Calculated properties

Within GGA-PBEsol, fcc platinum (under 4 GPa) is found to have a volume of 14.8 Å³ per atom. As measured, Pt (Fm-3m) at ambient pressure has a volume of 15.09 Å³/atom (diffraction).